Computed values

Formula & Symmetry & Case & Theory & Remark & Calculated E$_g$ (direct) [eV] & measured \\
\hline
GaSbTe$_3$ & No. 9 & - & PBE0 & - & 1.755 & - \\
paraelectric LiNbO$_3$ & - & [1-100] axis strained uniaxially by +2% & HSE06@PBE & - & 4.547 & unstrained LiNbO3 (R3c): smallest direct gap 3.9 eV (single crystal, 298 K, direct transition) \\
InGaSe$_2$ & No. 23 & - & vdW-DF & - & 0.518 & - \\
AlBN2 & Pmma & - & GW (G0W0 from PBE) & - & 4.070 & - \\
SrAl$_2$Te$_4$ & No. 97 & - & GW (G0W0 from PBE) & - & 2.475 & - \\
Al$_4$Sb$_3$P & No. 215 & - & B3LYP & - & 2.218 & - \\
Na$_2$TaNbO$_6$ & No. 6 & - & HSE06@PBE & - & 4.261 & - \\
SnGeO$_4$ & No. 150 & - & HSE06@PBE & - & 4.009 & - \\
KLaHf2O6 & Amm2 & - & HSE06@PBE & - & 5.880 & - \\
MoSeTe & - & isolated sheet, in-plane uniaxial ε = +2.4%, ⊥ shortest lattice translation & HSE06@PBE & - & 1.499 & - \\
WZ InP & - & - & r2SCAN+D3(BJ) & - & 0.923 & InP (P63mc): band gap 1.42 eV (nanostructure, 300 K, photoluminescence) \\
YScGa$_2$O$_6$ & No. 164 & under biaxial strain of -1.5% in the (10-10) plane & PBEsol & - & 3.122 & - \\
Ge$_3$Si$_3$N$_8$ & No. 6 & under biaxial strain of -0.75% in the (001) plane & HSE06@PBE & - & 5.033 & - \\
Ge2Si3 & R3m & - & WC & - & 0.914 & - \\
HfZrSe$_4$ & No. 12 & under biaxial strain of +1.5% in the (100) plane & HSE06@PBE & doubtful: the step to a band edge, which was taken from another method's bands, may not hold here & 1.032 & - \\
SiGe & No. 44 & - & PBE0 & - & 1.750 & - \\
SnO$_2$ & No. 87 & uniaxially strained by +1.6% along [001], zero transverse strain & PBE & - & 1.701 & unstrained SnO2 (rutile, P42/mnm): band gap 3.6 eV (direct, low temperature) \\
Zn$_6$SSe$_2$Te$_3$ & No. 156 & - & PBE0 & - & 2.161 & - \\
GaAl5As6 & Pmm2 & +1.5% biaxial strain in the (001) plane & HSE06@PBE & - & 1.935 & - \\
argutite (GeO$_2$) & - & - & HSE06 & - & 3.157 & band gap 4.6 eV (rutile) \\
BaS2 & C2/c & +2.25% shear strain between [100] and [010] & HSE06 & - & 2.579 & - \\
KHSO$_4$ & No. 14 & - & LAK & - & 6.036 & - \\
alarsite (AlAsO$_4$) & - & using the AlPO$_4$ cell parameters & rSCAN & - & 5.047 & - \\
Al$_4$SeS$_3$ & No. 156 & - & LDA & - & 2.241 & - \\